{"formula": "W2HBr5", "sg": "Ama2", "xc": "r²SCAN+U+rVV10", "calculated electronic band gap [eV]": 3.3}
{"formula": "AgLa2O4", "sg": "I4/mmm, No. 139", "xc": "HSE", "calculated electronic band gap [eV]": 0.0}
{"formula": "MgCd2S3", "sg": "P-3m1, No. 164", "xc": "HSE06 with spin-orbit coupling", "calculated electronic band gap [eV]": 1.9}
{"formula": "V2O5", "sg": "I41, No. 80", "measured": "V2O5 (orthorhombic Pmmn): optical gap = 2.08 eV (powder, 300 K, UV-vis diffuse reflectance)", "xc": "r²SCAN+U", "calculated electronic band gap [eV]": 3.4}
{"formula": "Rb2TiSe3", "sg": "Cmcm", "xc": "an optimally tuned hybrid with spin-orbit coupling", "calculated electronic band gap [eV]": 2.3}
{"formula": "RbF", "sg": "P63/mmc, No. 194", "measured": "RbF (Fm-3m): band gap = 10.3 eV", "xc": "HSE", "calculated electronic band gap [eV]": 7.6}
{"formula": "HgPt(CN)2", "sg": "Fddd", "xc": "r²SCAN+rVV10", "calculated electronic band gap [eV]": 0.6}
{"formula": "NaLi3(SO4)2", "sg": "C2/m", "xc": "HSE", "calculated electronic band gap [eV]": 7.8}
{"formula": "WCoSi", "sg": "Pnma, No. 62", "xc": "r²SCAN+rVV10", "calculated electronic band gap [eV]": 0.0}
{"formula": "MgTeS3O12", "sg": "R3", "xc": "HSE", "calculated electronic band gap [eV]": 4.9}
{"formula": "NaP2N3F2", "sg": "R3", "xc": "HSE", "calculated electronic band gap [eV]": 5.9}
{"formula": "TmPtSb", "sg": "F-43m, No. 216", "xc": "HSE", "remark": "4f levels left out", "calculated electronic band gap [eV]": 0.7}